First-principles data

Ga3 Zn1 [P4/mmm, #123] (+1% uniaxial strain along [110]) was studied in AM05, where its density of electronic states g(E) within roughly 0.2 eV on either side of the Fermi level equals 0.398 states/eV per atom and its average electron speed at the Fermi level equals 11.82 10⁵ m/s.
In3Se2S [P3m1] (at 1.5 GPa) was studied in r2SCAN+D3(BJ), where its atomic volume equals 27.1 Å3/atom.
Mo4 Sc1 Ta1 [C2/m, #12] was studied in PET-OMat-S (machine-learned potential), where its enthalpy of formation equals -0.04 eV atom⁻¹.
Within r2SCAN+D3(BJ), Mo1 Nb2 Te6 [C2/m, #12] is found to have a minimum first-shell distance around Nb of 2.648 angstrom and a first-shell Nb bond distance (max.) of 3.233 angstrom.
Cu1 O2 Zn1 [I4₁/amd, #141] was studied in DFT-LDA, where its density of electronic states g(E) within roughly 0.2 eV on either side of the Fermi level equals 0.685 states/eV per atom and its maximum atom-resolved spin moment equals 0.000 μB.
Within DFT (PBEsol), C3 Cu2 S3 [P1̄, #2] (at 3 GPa) is found to have an atomic volume of 13.6 Å3/atom.
Mo3Al [Fm-3m] was studied in EAM (force field), where its atomic volume equals 16.3 Å3/atom.
Within optB88-vdW, Au2 V1 [Immm, #71] (remark: not the ground state) is found to have a net magnetic moment μ of 0.56 μB/atom.
Within HSE06 hybrid DFT, ordered Ga₀.₆₂₅Al₀.₃₇₅P [Amm2, #38] is found to have a computed Eg (direct) of 2.304 eV.
Within DFT (PBEsol), CuFePb [P4/nmm] is found to have a net magnetic moment μ of 0.76 μB/atom.
Within HSE12s, CeIrAl4Sn2 [P4/mmm] is found to have a spin polarisation near the Fermi level of -4.10 % and a maximum atom-resolved spin moment of 0.998 μB.
Within MACE-MPA-0 (machine-learned potential), Au2 Ni1 Sn4 [C2/m, #12] is found to have a polycrystalline shear modulus in the Voigt-Reuss-Hill approximation of 20.60 GPa, a VRH Young's modulus of 56.10 GPa, a Poisson's ratio (Voigt–Reuss–Hill average) of 0.362, a polycrystalline P-wave velocity of 3.125 km s⁻¹, a S-wave velocity of the polycrystalline material of 1.455 km s⁻¹ and a Debye temperature from elastic wave velocities of 172.5 K.
Within HSE06 hybrid DFT, B2 Mo1 Nb1 [Amm2, #38] (remark: doubtful: it includes the strain energy of another functional's geometry) is found to have an enthalpy of formation of -0.75 eV atom⁻¹.
Au1 Ca1 Mg1 Si2 [I4̄m2, #119] was studied in DFT-LDA, where its computed band gap equals 0.00 eV.
Within DFT-LDA, CuBiTe3 [Cmc21] (remark: doubtful: the gap is so narrow that the bands may be crossed or inverted) is found to have a computed band gap of 0.12 eV.
Within DFT (PBEsol), Co1 Hf1 Sc1 Zn1 [P4mm, #99] (spins ferromagnetic) is found to have a density of electronic states g(E) within roughly 0.4 eV on either side of the Fermi level of 0.766 states/eV per atom and a spin polarisation near the Fermi level of -3.56 %.
Within DFT (PBEsol), Ag2 Cu1 Se4 Ti1 [I4̄, #82] is found to have a density of electronic states g(E) within roughly 0.2 eV on either side of the Fermi level of 0.757 states/eV per atom.
Within r2SCAN meta-GGA, Al2 Pt1 Ru1 [Pmmm, #47] (P4/mmm order with 33% unlike pairs) is found to have a crystallographic density Dx of 10.63 g/cm³ and an average nearest-neighbour interatomic distance of 2.585 angstrom.
Within HSE06 hybrid DFT, Cl1 Ho1 In2 O4 [P4/mmm, #123] is found to have a net magnetic moment μ of 0.50 μB/atom.
Within DFT (PBEsol), Ca1 O4 Sc2 [Fd3̄m, #227] is found to have a c44 of 74.93 GPa, a Poisson's ratio (Voigt–Reuss–Hill average) of 0.342, a polycrystalline P-wave velocity of 7.761 km s⁻¹, a S-wave velocity of the polycrystalline material of 3.803 km s⁻¹ and a Debye temperature from elastic wave velocities of 539.3 K.
Within HSE06 hybrid DFT, ZrPo [P63/mmc] (remark: without LO-TO splitting) is found to have a highest-frequency Γ mode without LO–TO splitting of 178 cm^-1.
Cu2 Sn1 Te3 [Cmc2₁, #36] was studied in HSE06 hybrid DFT (remark: doubtful), where its computed band gap equals 0.30 eV.
Mn2SSe [I41/amd] was studied in TM (remark: not the ground state), where its net magnetic moment μ equals 2.43 μB/atom.
Nb5W4Cr [P4/mmm] was studied in optB88-vdW, where its density of electronic states g(E) within roughly 0.2 eV on either side of the Fermi level equals 0.714 states/eV per atom.
Within DFT (PBEsol), a two-dimensional crystal of Cl2 Zn1 is found to have a mean 2D Young's modulus of 38.07 N/m.
Ca1 Cd2 Cs2 Te4 [C2/m, #12] was studied in r2SCAN meta-GGA, where its hole eff. mass (directional harmonic avg.) equals 0.602 m_0.
Ca2 O4 Ru1 [Cmce, #64] was studied in DFT (PBEsol), where its net magnetic moment μ equals 0.17 μB/atom.
Cs3K2AgSb2 [R-3m] (-3.6% biaxial strain in the (10-10) plane, other dimensions held) was studied in sX-LDA, where its computed band gap equals 1.32 eV.
In the lab, unstrained V (Im-3m) shows a volume of 13.86 Å³/atom (diffraction). Within MACE-MPA-0 (machine-learned potential), V [Im3̄m, #229] (+1.5% uniaxial strain along [111]) is found to have an atomic volume of 13.2 Å3/atom.
Co1 Fe1 Ta1 Ti1 [F4̄3m, #216] was studied in DFT-LDA, where its density of electronic states g(E) within roughly 0.2 eV on either side of the Fermi level equals 1.257 states/eV per atom, its average electron speed at the Fermi level equals 2.773 10⁵ m/s, its spin polarisation near the Fermi level equals 1.54 % and its maximum atom-resolved spin moment equals 0.551 μB.
Within HSE12s, Cd6Zn [R-3] (remark: without LO-TO splitting) is found to have a highest-frequency Γ mode without LO–TO splitting of 132 cm^-1.
In experiments on HfAs (P63/mmc), a = 3.765, c = 12.672 Å (powder X-ray diffraction). TiP-type HfAs [P6₃/mmc, #194] was studied in r2SCAN meta-GGA, where its cell parameter a equals 3.787 angstrom, its c-axis lattice parameter equals 12.68 angstrom, its crystallographic density Dx equals 10.69 g/cm³ and its average nearest-neighbour interatomic distance equals 2.672 angstrom.